rhombohedral B₅P₃AsSb (space group R3m, no. 160), strained +1.8% in shear between [11̄00] and [0001] | GFN1-xTB (tight binding) | calculated energy band gap: 0.9 eV
monoclinic Te₂SeSO₈ (space group Cm, no. 8) | HSE06 | calculated energy band gap: 4.2 eV
monoclinic HfZr₃Ga₄ (space group Cm, no. 8) | optB88-vdW (remark: doubtful: it includes the strain energy of another functional's geometry) | ΔH_f: -0.6 eV atom⁻¹
hexagonal AgCu (space group P6₃/mmc, no. 194) | HSE06 | D(E) averaged from about 0.2 eV below to about 0.2 eV above E_F: 0.227 states/eV per atom | average electron speed at the Fermi level: 9.538 10⁵ m/s
trigonal MgCd₃Te₄ (space group P3m1, no. 156), uniaxial strain ε = +1% along [11̄00] | HSE06 | calculated energy band gap: 1.8 eV
AlB2-type ScB2 (space group P6/mmm), +1.6% biaxial strain in the (0001) plane | TM | calculated energy band gap: 0.0 eV; vs expt.: unstrained ScB2 (P6/mmm): band gap 0 eV (a metal, no gap)
LiSrAs (space group P4/nmm) | PBEsol (remark: without LO-TO splitting) | highest optical phonon frequency at Γ: 392 cm⁻¹
tetragonal BeCu₂SiS₄ (space group I4̄2m, no. 121), (100) plane strained biaxially by +3%, remaining dimensions unchanged | PET-MAD-S 1.6 (machine-learned potential) | elastic strain energy: 17.28 meV atom⁻¹ | average in-plane stress (tensile positive): 5.219 GPa
trigonal VW₂ (space group P3̄m1, no. 164) | RPA@r2SCAN | ΔH_f: -0.1 eV atom⁻¹
rhombohedral Li₂ZrI₆ (space group R3̄, no. 148) | r2SCAN+rVV10+SOC | hole eff. mass (directional harmonic avg.): 0.579 m_0
trigonal CsPbTlCl₆ (space group P312, no. 149) | r2SCAN+SOC | ΔH_f: -1.3 eV atom⁻¹
SrYZn (space group P4/nmm) | MACE-MPA-0 (machine-learned potential) | ΔH_f: -0.1 eV atom⁻¹
trigonal InGa₃Te₃Se (space group P3m1, no. 156), under biaxial strain of -0.75% in the (0001) plane | rVV10 | calculated energy band gap: 0.1 eV
orthorhombic Sc₂S₂Se (space group Immm, no. 71) | LDA | ΔH_f: -2.0 eV atom⁻¹
orthorhombic ScLuTe₃ (space group Cmc2₁, no. 36) | r2SCAN+D3(BJ) | hole eff. mass (directional harmonic avg.): 0.377 m_0
hexagonal AuInSn (space group P6₃mc, no. 186) | SCAN+rVV10 | volume: 24 Å^3/atom
rhombohedral LiScAlBiO₆ (space group R3, no. 146), uniaxial strain ε = +1.5% along [11̄00] | r2SCAN | c: 13.80 Å | ρ_calc: 5.777 g cm⁻³ | mean nearest-neighbour (NN) spacing: 1.971 Å | shortest Al–neighbor distance in the first coordination shell: 1.901 Å | d_max from Al to its first coordination shell: 1.975 Å | average strain perpendicular to the loading direction: -0.415 %
NaLiSrSe2 (space group P3m1) | r2SCAN+rVV10 | volume: 25 Å^3/atom
tetragonal Ge₂SSe (space group I4₁/amd, no. 141), at 2 GPa | HSE06 (remark: without LO-TO splitting) | highest optical phonon frequency at Γ: 199 cm⁻¹
Pt, uniaxial ε_[111] = +3%, ε_⊥ = 0 | r2SCAN | in-plane ρλ product: 3.548 10⁻¹⁶ Ω m² | ρλ along the c-axis: 4.113 10⁻¹⁶ Ω m² | elastic strain energy: 13.54 meV atom⁻¹ | σ_uniaxial (tensile > 0): 9.152 GPa
KTlCu2BrCl3 (space group P1) | HSE06 | volume: 30 Å^3/atom
N (space group P63/mmc) | DD-PBE0 | calculated energy band gap: 14.6 eV; vs expt.: N2 (Pa-3): optical gap 8.5 eV (film, 6 K, VUV absorption)
β-cristobalite SiO₂ (space group I4̄2d, no. 122), under biaxial strain of +3% in the (110) plane | HSE06 (remark: without LO-TO splitting) | highest optical phonon frequency at Γ: 1167 cm⁻¹; vs expt.: unstrained SiO2 (P42/mnm): highest zone-centre phonon 966.2 cm⁻¹ (Raman)
monoclinic Ga₂AlAsSeS₂ (space group Cm, no. 8) | TASK | CBM effective mass: 0.23 m_0